Calculated properties

| compound | space group | system | functional | remark | volume [Å³ per atom] | expt. |
|---|---|---|---|---|---|---|
| La2LuAl3S9 | Cmmm, #65 | at p = 6 GPa | MACE-MPA-0 (machine-learned potential) | - | 19 | - |
| Ba3SrZr2O8 | Amm2, #38 | +3% uniaxial strain parallel to [001] | r2SCAN | - | 17 | - |
| LiPSe2 | Cm, #8 | - | MACE-MPA-0+D3(BJ) (machine-learned potential) | - | 19 | - |
| Sr2MgReS6 | Fm-3m, #225 | initially in the Fm-3m phase | PBEsol | - | 21 | - |
| fluorite-type Al2Cu | Fm-3m, #225 | -1% biaxial strain parallel to (001) | EAM (force field) | - | 15 | unstrained Al2Cu (I4/mcm): volume = 14.96 Å³/atom (diffraction) |
| CuSr2CBr | P4/mmm, #123 | - | PET-OMAD-S (machine-learned potential) | - | 22 | - |
| Bi7Br3 | C2/m, #12 | at p = 3 GPa | PBEsol | - | 29 | - |
| PbCdTe2 | C2/m, #12 | -1% biaxial strain parallel to (001) | PBEsol | - | 30 | - |
| MgAg2SiS4 | P1, #1 | - | PBEsol | - | 21 | - |
| GeSi2N4 | Cc | -3% biaxial strain in the (001) plane | GFN1-xTB (tight binding) | - | 10 | - |
| yttrium scandate | Imma, #74 | - | MACE-MPA-0 (machine-learned potential) | - | 13 | - |
| LaYLu2O6 | Pm, #6 | -1% uniaxial strain parallel to [100] | PET-OMAD-S (machine-learned potential) | - | 14 | - |
| Ni5AuZn6 | Pmmm, #47 | +3% biaxial strain parallel to (100) | SevenNet-0 (machine-learned potential) | doubtful: it relaxed to a cell whose proportions differ from the given one's by over 8% | 13 | - |
| Si4CSn3 | Pm | +1% uniaxial strain along [010] | LDA | - | 21 | - |
| GaAl3N4 | Pm, #6 | ordered, space group Pm, 33% unlike pairs | PET-MAD-S 1.6 (machine-learned potential) | - | 11 | - |
| KLaZr2O6 | P4/mmm | - | optB88-vdW | - | 14 | - |